DFT results

Task: estimate the DFT (r2SCAN) result for Ag3Al2V3O12 (space group Ia-3d, No. 230).
Answer: volume 11.5 A^3/atom

Task: estimate the DFT (PBEsol) result for BaTiN2 (space group P4/nmm).
Answer: volume 15.5 A^3/atom

Task: estimate the DFT (r2SCAN) result for Zr19Te36 (space group P-3m1, No. 164).
Answer: volume 31.5 A^3/atom

Task: estimate the DFT (r2SCAN) result for Ba4Tb8Rh14Ir9 (space group P2/m, No. 10).
Answer: volume 19.2 A^3/atom

Q: What does r2SCAN+D4 give for Sb2Te3 (antimony tritelluride) (space group C2/m, No. 12)?
A: The volume is 33.6 A^3/atom.
Measurements on Sb2Te3 (R-3m) find a volume of 31.24 Å³/atom (diffraction).

Task: estimate the HSEsol result for LaTiSbO6 (space group P-1).
Answer: volume 13.2 A^3/atom

Task: estimate the r2SCAN+rVV10 result for NaLiAl3SbTe4 (space group P1).
Answer: volume 31.1 A^3/atom

Q: What does DFT (r2SCAN) give for Ca3Pd2 (space group R-3, No. 148)?
A: The volume is 25.9 A^3/atom.

Task: estimate the DFT (r2SCAN) result for NiSO4 (nickel sulphate) (space group Cmcm, No. 63).
Answer: volume 10.6 A^3/atom
In experiments on NiSO4 (Cmcm), the volume is 10.68 Å³/atom (diffraction).

Q: What does DFT (r2SCAN) give for Nb2O (space group P-31m, No. 162)?
A: The volume is 13.7 A^3/atom.

Q: What does r2SCAN+U give for HgMn6O13 (space group R-3, No. 148)?
A: The volume is 12.5 A^3/atom.

Q: What does PBE0 give for double perovskite Ba2ScTaO6 (space group Fm-3m)?
A: The volume is 13.9 A^3/atom.

Q: What does r2SCAN+rVV10 give for MgMoTeO6 (magnesium tellurite molybdate) (space group P2_12_12, No. 18)?
A: The volume is 12.9 A^3/atom.
In experiments on it, the volume is 13.12 Å³/atom (296 K, diffraction).

Q: What does DFT (r2SCAN) give for Ti2Ta5W2Hg2B16 (space group R-3m)?
A: The volume is 10.1 A^3/atom.

Task: estimate the hybrid DFT (HSE06) result for BiGe7O15F (space group P1).
Answer: volume 17.2 A^3/atom

Q: What does DFT (r2SCAN) give for ZrSi (space group Cmcm)?
A: The volume is 18.9 A^3/atom.
In experiments on ZrSi (Pnma), the volume is 17.41 Å³/atom (diffraction).

Task: estimate the r2SCAN+rVV10 result for CoAlGe2Te6 (space group R3).
Answer: volume 27.6 A^3/atom

Q: What does r2SCAN+U give for Ga3CrO6 (space group Amm2)?
A: The volume is 10.5 A^3/atom.

Task: estimate the DFT (r2SCAN) result for BeMo2N4 (space group P6_3/mmc, No. 194).
Answer: volume 10.2 A^3/atom

Task: estimate the DFT (r2SCAN) result for Nb2AuN (space group Cmcm, No. 63).
Answer: volume 14.3 A^3/atom

Task: estimate the DFT (r2SCAN) result for ScHf2N (space group P3m1, No. 156).
Answer: volume 17.0 A^3/atom

Q: What does DFT (r2SCAN) give for Sr3SnNb8O24 (space group C2, No. 5)?
A: The volume is 12.9 A^3/atom.

Task: estimate the r2SCAN+D4 result for B2TeO6 (space group P-1, No. 2).
Answer: volume 10.7 A^3/atom

Task: estimate the DFT (r2SCAN) result for YTi36Si17N18 (space group P-6m2, No. 187).
Answer: volume 12.4 A^3/atom